DFT results

Task: estimate the r2SCAN result for Gd2W3O12 in Pbcn (remark: the magnetic order is undecided).
Answer: max. atomic moment 6.86 μB, saturation magnetization 0.00 T and energetic preference for ferromagnetism over the lowest-lying alternative ordering 0.0 meV per magnetic atom

Task: estimate the r²SCAN+U result for β-MnO2.
Answer: max. atomic moment 2.52 μB, saturation magnetization 0.00 T and energetic preference for ferromagnetism over the lowest-lying alternative ordering -31 meV per magnetic atom
When MnO2 (P42/mnm) is measured, the ordered moment is 2.34 μB (for Mn).